At the HSE level, MgZnSe2 (Pmc21) shows a formation enthalpy of -1.13 eV atom⁻¹.

According to GGA-PBEsol, LiBiTe2 (R-3m) has a formation enthalpy of -0.52 eV atom⁻¹.

At the MACE-MPA-0 (machine-learned potential) level, VWS4 (Amm2) (remark: doubtful: it includes the strain energy of another functional's geometry) shows a formation enthalpy of -0.83 eV atom⁻¹.

At the r2SCAN+D4 level, CdHgZn2Te3Se (Cm) (remark: doubtful: it includes the strain energy of another functional's geometry) shows a formation enthalpy of -0.47 eV atom⁻¹.

According to r²SCAN, CdGaAlSeS2Te (P1) has a formation enthalpy of -0.84 eV atom⁻¹.

At the WC level, KNbS2 (P-6m2) (remark: doubtful: it includes the strain energy of another functional's geometry) shows a formation enthalpy of -1.40 eV atom⁻¹.

At the GGA-PBEsol level, ZrNi2Ag3 (P6/mmm) shows a formation enthalpy of 0.17 eV atom⁻¹.

At the SevenNet-l3i5 (machine-learned potential) level, Cu2CoSiSe4 (I-42m) shows a formation enthalpy of -0.23 eV atom⁻¹.

According to HSE, Cu2OSe (I-42d) has a formation enthalpy of -0.10 eV atom⁻¹.

At the r²SCAN level, LiScPtSn (F-43m) shows a formation enthalpy of -1.02 eV atom⁻¹.

According to rev-vdW-DF2, LiCu3TiTe4 (P-43m) has a formation enthalpy of -0.47 eV atom⁻¹.

At the r²SCAN level, K2TaNbO6 (Cm) (remark: doubtful: it includes the strain energy of another functional's geometry) shows a formation enthalpy of -2.89 eV atom⁻¹.

According to GGA-PBEsol, AuSn2 (Fm-3m) has a formation enthalpy of -0.15 eV atom⁻¹. Experiment gives AuSn2 (Pbca) a formation enthalpy of -10.14 kcal/mol (298.15 K).

According to r²SCAN, MgCd2Zn5S8 (P3m1) has a formation enthalpy of -1.01 eV atom⁻¹.

At the r²SCAN level, ordered In0.5Ga0.5Sb (P4/nmm) shows a formation enthalpy of 0.03 eV atom⁻¹.

At the r2SCAN+rVV10 level, Rh2CuAl (P4mm) shows a formation enthalpy of -0.34 eV atom⁻¹.

According to WC, Au4O3 (I41/amd) (remark: doubtful: it includes the strain energy of another functional's geometry) has a formation enthalpy of 0.12 eV atom⁻¹.

According to LDA, NiGaSb (R-3m) (remark: doubtful: it includes the strain energy of another functional's geometry) has a formation enthalpy of -0.25 eV atom⁻¹.

According to GGA-PBEsol, V7Ir (I4/mmm) has a formation enthalpy of -0.28 eV atom⁻¹.

At the r²SCAN level, thoreaulite (SnTa2O6) shows a formation enthalpy of -2.74 eV atom⁻¹.

At the AM05 level, ordered Hf2.5Ti0.5Fe2Ni (I4/mmm) (remark: doubtful: it includes the strain energy of another functional's geometry) shows a formation enthalpy of -0.35 eV atom⁻¹.

According to MACE-MPA-0 (machine-learned potential), EuLaZn3In (P3m1) has a formation enthalpy of -0.38 eV atom⁻¹.

According to HSE, AlGa3Se6 (P1) has a formation enthalpy of -0.77 eV atom⁻¹.

At the SCAN+rVV10 level, Ba3Sc2O6 (I4/mmm) (remark: doubtful: it includes the strain energy of another functional's geometry) shows a formation enthalpy of -3.45 eV atom⁻¹.

According to r²SCAN, MAX-phase Nb2GeC has a formation enthalpy of -0.63 eV atom⁻¹.

According to HSE, Ga3AlN2P2 (R3m) has a formation enthalpy of -0.33 eV atom⁻¹.

According to SCAN, PdLiIn2 (Fm-3m) has a formation enthalpy of -0.56 eV atom⁻¹.

At the GGA-PBEsol level, Mg3S2Se (Immm) shows a formation enthalpy of -1.40 eV atom⁻¹.

At the r²SCAN level, zircon-type LuPO4 (I41/amd) shows a formation enthalpy of -3.31 eV atom⁻¹. In experiments on it, the formation enthalpy is -1956 kJ/mol (powder, 298.15 K, oxide-melt solution calorimetry).

According to BEEF-vdW, CaAg3Ga2 (P6/mmm) (remark: doubtful: it includes the strain energy of another functional's geometry) has a formation enthalpy of -0.15 eV atom⁻¹.

At the HSE level, Rb2PtC2 (P-3m1) shows a formation enthalpy of -0.13 eV atom⁻¹.

At the MACE-MPA-0 (machine-learned potential) level, ZrAgGe2 (P4/nmm) shows a formation enthalpy of -0.40 eV atom⁻¹.